crystal  symmetry  system  measured  theory  remark  result
CaSiN2  I-42d  -  -  r2SCAN  without LO-TO splitting  top zone-centre optical mode 927 cm⁻¹
Ni2InSn  No. 194  -  -  HSE06  -  theoretical electronic band gap 0.00 eV
Ag2CdGeTe2Se2  No. 5  -1.5% biaxial strain in the (100) plane  -  PET-OMAD-S (machine-learned potential)  -  lowest optical-branch frequency at the BZ center (negative for an imaginary mode) 25.62 cm⁻¹
Hf2ZnN  No. 166  +1.2% biaxial strain in the (0001) plane  -  PBEsol  doubtful  average Fermi velocity 4.360 10⁵ m/s
MoNiAl2  No. 225  +2% biaxial strain in the (001) plane  -  EAM (force field)  -  lowest optical-branch frequency at the BZ center (negative for an imaginary mode) 163.0 cm⁻¹
Tl3In2I5  No. 12  -  -  HSE06  -  theoretical electronic band gap 2.32 eV
MgZn4SSe4  No. 160  -  -  GAM  -  ΔEf -0.61 eV per atom
GdMnCo4  No. 216  -  -  r2SCAN  not the ground state  magnetic moment per atom 2.89 μB per atom
ScAlF6  No. 225  -  -  r2SCAN  -  theoretical electronic band gap 7.34 eV
Hf4InGaC2  No. 187  -  -  SevenNet-0 (machine-learned potential)  -  lowest optical-branch frequency at the BZ center (negative for an imaginary mode) 33.83 cm⁻¹
rhombohedral Bi2Te3  R-3m  -  volume = 33.87 Å³/atom (diffraction)  r2SCAN+D3(BJ)  -  atomic volume 35.0 Å^3/atom
Ba2SrNa  Pmmm  -  -  LDA  -  lowest optical-branch frequency at the BZ center (negative for an imaginary mode) 44.02 cm⁻¹
2H-SnS2  P-3m1  +1.5% shear strain between [0001] and [11-20]  -  PET-OMAD-S+D3(BJ) (machine-learned potential)  doubtful: it relaxed to a cell whose proportions differ from the given one's by over 8%  energy difference ΔE with respect to the unstrained lattice 0.243 meV/atom; shear stress 0.242 GPa
Pt3S8  No. 148  -  -  r2SCAN-L  -  ΔEf -0.20 eV per atom
Ti2Cu3Ag  No. 187  -  -  HSE06  -  compression modulus 129 GPa
Ba2VO4  No. 139  -  -  PBEsol+SOC  -  density of states N(E) averaged over approximately EF ± 0.2 eV 0.553 states/eV per atom; highest spin magnetic moment among all atomic sites 0.701 μ_B; largest orbital moment magnitude on any atom 0.042 μ_B